First-principles data

With GGA-PBEsol, we obtain for C15 LaRu<sub>2</sub> (Fd-3m) a magnetic moment per atom of 0.0 μB/atom.

With revPBE+D3, we obtain for antifluorite Rb<sub>2</sub>O (Fm-3m) a formation energy from the elements of -1.0 eV/atom. In experiments on it, the formation enthalpy is -339 kJ/mol (298 K).

With GGA-PBEsol, we obtain for KEuSiS<sub>4</sub> (P2<sub>1</sub>) a magnetic moment per atom of 0.9 μB/atom.

With vdW-DF3-opt2, we obtain for Li2CdGeS4 (Pmn21) a V/N of 21 Å³ per atom. In experiments on it, the volume is 21.10 Å³/atom (296 K, diffraction).